DFT results

## tetragonal Al1 Ga1 N2 (P4/mmm), +1.5% [110] uniaxial strain
revPBE+D3(BJ) results
E_strained − E_unstrained: 1.927 meV per atom
applied uniaxial stress (σ > 0 for tension): 4.583 GPa

## zinc-blende BAs, biaxial ε∥ = +3%, (001) plane
PBEsol results
electron effective mass: 0.30 mₑ

## D022 VAl3 (I4/mmm), -0.8% [110] uniaxial strain
MACE-MPA-0 (machine-learned potential) results
lowest optical phonon frequency at Γ (imaginary shown as negative): 199.4 cm^-1

## hexagonal B2 Nb1 (P6/mmm), fixed MoB2 cell
r2SCAN results
density of states N(E) averaged over approximately EF ± 0.2 eV: 0.310 states/eV per atom
mean magnitude of the group velocity on the Fermi surface: 9.047 10⁵ m/s

## hexagonal As1 Ba1 Li1 (P6_3/mmc)
MS2 results
atomic volume: 27 Å^3/atom

## MgCd3O4 (Pm-3m)
r2SCAN results
remark: doubtful: it includes the strain energy of another functional's geometry
ΔEf: -1.6 eV atom⁻¹

## RuMg (P-6m2)
r2SCAN results
isotropically averaged Drude plasma energy: 5.575 eV
Drude plasma frequency for light polarized in the basal plane: 5.891 eV
free-carrier plasma energy in the c direction: 4.882 eV
(ρλ)_avg over directions: 7.708 10⁻¹⁶ Ω m²
ab-plane ρ × λ: 6.865 10⁻¹⁶ Ω m²
ρλ product along [001]: 10.21 10⁻¹⁶ Ω m²

## WTiC (R3m)
SevenNet-l3i5 (machine-learned potential) results
atomic volume: 13 Å^3/atom

## WC-type TaC (P-6m2)
r2SCAN results
ab-plane ρ × λ: 5.983 10⁻¹⁶ Ω m²
ρλ product along [001]: 11.38 10⁻¹⁶ Ω m²

## hexagonal TaB2
PET-MAD-S 1.6 (machine-learned potential) results
atomic volume: 9 Å^3/atom
expt.: volume 8.81 Å³/atom (diffraction)

## orthorhombic N2 Ta1 V1 (Pmm2)
r2SCAN results
calculated band-gap energy: 0.0 eV

## C15 SrIr2, biaxial ε∥ = +1.5%, (001) plane
rVV10 results
calculated band-gap energy: 0.0 eV
expt.: unstrained SrIr2 (Laves, Fd-3m): band gap 0 eV (a metal, no gap)

## cubic Ir1 Mo3 (Pm-3n)
PBEsol results
lowest optical phonon frequency at Γ (imaginary shown as negative): 89.10 cm^-1

## TaW2 (I4/mmm)
r2SCAN results
density of states N(E) averaged over approximately EF ± 0.2 eV: 0.384 states/eV per atom
mean magnitude of the group velocity on the Fermi surface: 8.092 10⁵ m/s

## monoclinic B2 N1 P1 (Cm)
AM05 results
calculated band-gap energy: 1.1 eV

## bcc Nb
revPBE results
density of states N(E) averaged over approximately EF ± 0.2 eV: 1.483 states/eV per atom
mean magnitude of the group velocity on the Fermi surface: 5.720 10⁵ m/s

## B2 MgAg (Pm-3m), +3% biaxial strain in the (001) plane
r2SCAN results
remark: doubtful: the k-mesh, or the interpolation on it, may be too coarse; without LO-TO splitting
top zone-centre optical mode: 195 cm^-1

## zinc-blende InP, -1.5% [001] uniaxial strain
PBE results
directional harmonic mean hole mass ⟨1/mh*⟩⁻¹: 0.123 mₑ
expt.: unstrained InP (F-43m): hole mass 0.4 m_e (298 K)

## hexagonal graphite (C), biaxial ε∥ = +1%, (0001) plane
GFN1-xTB (tight binding) results
atomic volume: 9 Å^3/atom
expt.: unstrained C (P63/mmc): volume 8.82 Å³/atom (diffraction)

## wurtzite ZnO (P6_3mc)
PBEsol results
polycrystalline shear wave velocity: 2.674 km s⁻¹
Debye temperature ΘD from the average sound velocity: 393.7 K
expt.: transverse speed of sound 2.95 km/s (zincite), Debye temperature 416 K

## tetragonal Cd2 Mg1 S3 (I-4m2)
HSE06@PBE results
calculated smallest valence-to-conduction band gap at the same k-point: 2.693 eV

## gamma-CuBr
PBEsol results
Voigt-Reuss-Hill Poisson ratio ν_VRH: 0.394
longitudinal sound velocity vl (polycrystalline): 3.622 km s⁻¹
polycrystalline shear wave velocity: 1.513 km s⁻¹
Debye temperature ΘD from the average sound velocity: 182.4 K
expt.: longitudinal speed of sound 3.33 km/s (single crystal, low temperature, resonant Brillouin scattering), Debye temperature 163 K (from elastic constants, from the elastic constants measured by Hanson et al.)

## cubic C1 Ge3 Si4 (P-43m)
GFN1-xTB (tight binding) results
atomic volume: 19 Å^3/atom

## LiI (P63mc), +4.5% shear strain between [11-20] and [0001]
SCAN results
E_strained − E_unstrained: 0.354 meV per atom
shear stress τ: 0.106 GPa